Formula, Space group, Case, Theory, Remark, Result, experiment
NiCoPt6Fe4, P4/mmm, 2 + 2 superlattice, GGA-PBEsol, -, density of states within about 0.4 eV of the Fermi level 1.025 states/eV per atom; spin polarisation near the Fermi level -32.12 %; largest spin moment on one atom 2.884 μB, -
TiO2, I41/amd, -, r²SCAN, -, electron effective mass 0.97 m_e, "TiO2 (anatase, I41/amd): electron mass = 1 m_e (single crystal)"
BiPd2Rh2La2SbAs2, P21/m, 2 + 2 superlattice, GGA-PBEsol, -, formation energy -0.9 eV/atom, -
Ni6MoNb, P-6m2, 1 + 1 superlattice, GGA-PBEsol, -, formation energy -0.2 eV/atom, -
CrFeSiGe, P4/nmm, 1 + 1 superlattice, MACE-MPA-0 (machine-learned potential), -, bulk modulus 138 GPa, -
ScFeSiSe, C2/m, 2 + 2 superlattice, HSE, -, calculated band gap 0.0 eV, -
Ga2VPO8, P-4, 1 + 1 superlattice, HSE, -, median energy of the optical transitions 10.82 eV, -
cubic SrGeO3, -, -, BEEF-vdW, -, volume 12 Å³/atom, "SrGeO3 (C2/c): volume = 15.91 Å³/atom (293 K, diffraction)"
SnPt2SrSi, P4/nmm, -, GGA-PBEsol, -, formation energy -0.9 eV/atom, -
In2AgCuTe4, Pm, 1 + 1 superlattice, SOGGA, doubtful: it includes the strain energy of another functional's geometry, formation energy -0.1 eV/atom, -
NpO2F2, -, "nanosheet, two layers, parallel, O over O", HSE, -, calculated band gap 3.6 eV, -
Ge2SeTe, -, sheet, rev-vdW-DF2, -, calculated band gap 0.6 eV, -
MnCoFe2, P4/mmm, 4 + 4 superlattice, PET-OMat-S (machine-learned potential), -, volume 11 Å³/atom, -
Pt2YbAs2, Fmmm, -, HSE, -, calculated band gap 0.0 eV, -
PtNiCo2Hf4, P-1, 2 + 2 superlattice, r²SCAN, -, density of states within about 0.4 eV of the Fermi level 0.693 states/eV per atom, -
Nb2Hf2C2SeS, P-6m2, 1 + 1 superlattice, mBEEF, -, calculated band gap 0.0 eV, -
Zn4Rh3Ru3Cr2, Pmmm, 2 + 2 superlattice, GGA-PBEsol, -, formation energy -0.1 eV/atom, -
Sn3Ge3S2Se2Te2, Pmn21, 2 + 2 superlattice, r²SCAN, -, mean distance from Sn to its 6 nearest neighbours 3.048 Å, -
Al2AuAgS4, P3m1, 3 + 3 superlattice, PET-OMat-S (machine-learned potential), -, formation energy -0.6 eV/atom, -
HgCuZn6Mn2Zr2, R3m, 2 + 2 superlattice, GGA-PBEsol, -, volume 15 Å³/atom, -
Ta3Ga, Cmcm, -, optB86b-vdW, -, formation energy -0.1 eV/atom, -
Au2WTaZr4, P4/mmm, 1 + 1 superlattice, r²SCAN, -, density 11.88 g/cm³; mean distance to the nearest neighbour 2.924 Å; lattice constant a 4.831 Å; lattice constant c 6.728 Å; mean distance from W to its 8 nearest neighbours 2.904 Å; mean distance from Ta to its 8 nearest neighbours 2.904 Å, -
Al2InNP2, P3m1, -, GGA-PBEsol, -, formation energy -0.4 eV/atom, -
GaWNb, I4mm, -, r²SCAN, -, formation energy -0.1 eV/atom, -